Computed values

* tetragonal CuO (space group P42/mmc, no. 131): r2SCAN+rVV10 density of states N(E) averaged over approximately EF ± 0.2 eV 0.553 states/eV per atom, mean Fermi speed 2.969 10⁵ m/s
* rhombohedral Hf2N5Ti2V (space group R3m, no. 160): SevenNet-0 (machine-learned potential) C44 105.2 GPa, Voigt-Reuss-Hill Poisson ratio ν_VRH 0.352, polycrystalline longitudinal elastic wave velocity vl 6.333 km s⁻¹, speed of sound (shear waves, polycrystal) 3.024 km s⁻¹, Debye characteristic temperature from elastic data 464.4 K
* orthorhombic AlBN2 (space group Amm2, no. 38): HSE06 hybrid DFT calculated energy band gap 3.62 eV
* CsCl-type CsI: PBE+D3(BJ) calculated energy band gap 3.68 eV; vs observed: band gap = 6.0 eV (approximate, undoped)
* orthorhombic Ba2CrCuF8 (space group Fmmm, no. 69), biaxially strained by +1.5% in the (100) plane, cell otherwise fixed: DFT (PBE) ⟨dNN⟩ 2.086 angstrom, min. F–1NN distance 1.942 angstrom, largest F–ligand distance in the first coordination shell 1.976 angstrom
* ferroelectric LiNbO3 (space group R3c, no. 161): DFT-LDA (remark: without LO-TO splitting) maximum zone-center phonon frequency (no LO-TO splitting) 890 cm-1; vs observed: LiNbO3 (R-3): highest zone-centre phonon = 738 cm⁻¹ (powder, Raman scattering)
* orthorhombic Br2Pb (space group Cmce, no. 64), (001) in-plane biaxial strain of -1%: rev-vdW-DF2 cell length a 4.416 angstrom, length of lattice vector b 7.466 angstrom, c 13.12 angstrom, D_calc 5.634 g/cc, ⟨dNN⟩ 3.045 angstrom, min. Pb–1NN distance 3.045 angstrom; vs observed: unstrained Br2Pb (Pnma): density = 6.67 g/cm³
* zincblende BeS: HSE06@PBE calculated Eg (direct) 6.825 eV